First-principles data

monoclinic Ta<sub>2</sub>Nb<sub>3</sub>WC<sub>6</sub> (space group C2/m); DFT (PBEsol); average DOS within approximately ±0.4 eV of the Fermi level: 0.364 states/eV per atom
(10-10) trigonal In<sub>6</sub>P<sub>3</sub>SbAs<sub>2</sub> surface (space group P31m), slab thickness = 19.2 Å; PBE+D3(BJ); valence band maximum below the vacuum level: 4.7 eV
(0001) hexagonal Hf<sub>3</sub>Sb surface (space group P6<sub>3</sub>/mmc), slab thickness = 5.1 Å; PET-MAD-S 1.6 (machine-learned potential); surface formation energy: 1.6 J/m2
orthorhombic MgSn<sub>2</sub>O<sub>4</sub> (space group Imma); HSE06@PBE; calculated widest gap in the density of states around E<sub>F</sub>: 1.541 eV; calculated energy separation between the highest filled and lowest empty states: 1.541 eV
orthorhombic Zr<sub>2</sub>TiSnN<sub>4</sub>Cl<sub>4</sub> (space group Fmm2), Ta<sub>Zr</sub> defect, 1 of 6 replaced; PBE+D3(BJ); calculated widest gap in the density of states around E<sub>F</sub>: 0.881 eV; calculated energy separation between the highest filled and lowest empty states: 0.000 eV
FeNiB (space group Ima2), neutral B-on-Ni antisite, 24-atom cell, from the pure elements; DFT (PBEsol); formation energy: 1.2 eV
chalcopyrite AgInSe2 (space group I-42d), (110) surface, 6.4 Å film; DFT-LDA; valence band maximum below the vacuum level: 5.7 eV
Ga2PSb (space group Pmn21), (100) surface, 8.3 Å film; DFT (PBE); surface formation energy: 0.4 J/m2
(110) zinc-blende SiC surface, 15.4 Å slab, dangling bonds saturated with H; HSE06@PBE; calculated E<sub>g</sub>^dir: 2.635 eV; vs experiment: bulk SiC (cubic, F-43m): smallest direct gap 6.0 eV (300 K)
NbTiS4 (space group P-6m2), neutral Nb vacancy, 24-atom cell, from the pure elements; r²SCAN+D3(BJ); formation energy: 6.2 eV
tetragonal Sr<sub>2</sub>TiSnO<sub>6</sub> (space group I4/m); CHGNet 0.3.0 (machine-learned potential); V/N: 13 Å³/atom
(100) C54 TiSi<sub>2</sub> surface, slab thickness = 4.8 Å; DFT (PBE); ⟨d<sub>NN</sub>⟩: 2.461 Å; film thickness measured between the outermost atomic centers: 3.469 Å; minimum distance between any two atoms: 2.438 Å
ZrTiLi2 (space group Imma); PW91; V/N: 20 Å³/atom
Sn3GeO8 (space group Pmmm); HSE06@PBE; calculated widest gap in the density of states around E<sub>F</sub>: 2.612 eV; calculated energy separation between the highest filled and lowest empty states: 2.612 eV
Y<sub>2</sub>ScAlO<sub>6</sub>, (11-20) film, approx. thickness 8 Å, Se instead of the outermost O; HSEsol; calculated E<sub>g</sub>^dir: 3.770 eV
InAl2AsSb2 (space group Cm), (010) surface, 6.6 Å film; r2SCAN meta-GGA; calculated E<sub>g</sub>^dir: 0.811 eV
orthorhombic In<sub>4</sub>Ga<sub>2</sub>Al<sub>2</sub>Sb<sub>3</sub>As<sub>5</sub> (space group Amm2); DFT (PBEsol); formation energy: -0.2 eV atom⁻¹
zinc-blende CuCl; PET-MAD-S 1.6 (machine-learned potential); V/N: 19 Å³/atom; vs experiment: volume 19.90 Å³/atom (diffraction)
GeSb<sub>2</sub>Se<sub>2</sub>Te<sub>2</sub>, sheet; DFT (PBE); electron effective mass m*: 0.10 m0
orthorhombic Na<sub>2</sub>SrCdSb<sub>2</sub> (space group Pmc2<sub>1</sub>), Cd<sub>Sr</sub><sup>0</sup> defect, 24 atoms/cell; HSE06@PBE; calculated widest gap in the density of states around E<sub>F</sub>: 0.646 eV; calculated energy separation between the highest filled and lowest empty states: 0.646 eV
hexagonal TaMo<sub>3</sub>S<sub>8</sub> (space group P-6m2), Fe<sub>Mo</sub> defect (site 1 of 2), 1 of 9 replaced; PBE+D3(BJ); average DOS within approximately ±0.4 eV of the Fermi level: 0.303 states/eV per atom; spin polarisation near the Fermi level: 19.87 %; net spin magnetic moment per cell: 1.663 μB; largest local spin magnetic moment μ<sub>spin</sub>: 1.139 μB
In2Ga2SeS3, sheet; DFT (PBEsol); E<sub>mix</sub> (reference: InGaS<sub>2</sub> and InGaSe<sub>2</sub> sheets of the same type): 9.480 meV atom⁻¹
monoclinic SiO<sub>2</sub> (space group C2), Cu<sub>i</sub><sup>0</sup> defect, 36 atoms/cell; RPBE; calculated energy separation between the highest filled and lowest empty states: 0.212 eV
GaAlO3, (100) film, about 12 Å thick (on the ordered crystal's own axes), with In for the outermost Al; DFT (PBE); calculated bandgap energy: 2.4 eV
K2BiSbF12 (space group Cmmm); DFT-LDA; calculated bandgap energy: 2.5 eV
rhombohedral Li<sub>2</sub>Mg<sub>4</sub>PtNi (space group R-3m), Mg<sub>Pt</sub><sup>0</sup> defect, 32-atom supercell, elemental reference states; r²SCAN+rVV10 (remark: doubtful: it includes the strain energy of another functional's geometry); formation energy: 2.8 eV
antifluorite Mg2Ge (space group Fm-3m), In substituting for Ge, 1 in 8; HSEsol (remark: doubtful); net spin magnetic moment per cell: 0.250 μB; largest local spin magnetic moment μ<sub>spin</sub>: 0.046 μB
(100) rutile HfO<sub>2</sub> surface (space group P4<sub>2</sub>/mnm), slab thickness = 9.6 Å; DFT (PBEsol); valence band maximum below the vacuum level: 7.7 eV
(100) tetragonal Li<sub>2</sub>MgZrO<sub>4</sub> surface (space group I-4m2), slab thickness = 4.2 Å; HSE06 hybrid DFT; calculated E<sub>g</sub>^dir: 5.081 eV
H4CdZnO4 (space group P2/m), neutral O vacancy (3-fold site), 30-atom cell, from the pure elements; rev-vdW-DF2; formation energy: 3.2 eV
thortveitite-type Mg<sub>2</sub>As<sub>2</sub>O<sub>7</sub> (space group C2/m); DFT (PBE); unit-cell parameter a: 6.647 Å; unit-cell parameter b: 8.656 Å; c-axis lattice parameter: 4.830 Å; vs experiment: a = 6.567, b = 8.524, c = 4.739 Å (X-ray diffraction, on the paper's own axes)
(001) rock-salt KF surface, slab thickness = 8.1 Å; PBE+D3; CBM depth below vacuum: 0.7 eV